Simulation summary

## La$_{7}$Ir$_{5}$ (C2/m)
r2SCAN+rVV10 results
volume: 27.3 Å³/atom

## Ba$_{3}$SrTa$_{2}$O$_{9}$ (P$\bar{3}$m1)
r2SCAN results
volume: 15.5 Å³/atom
measured: Ba3SrTa2O9 (P63/mmc): volume 16.34 Å³/atom (diffraction)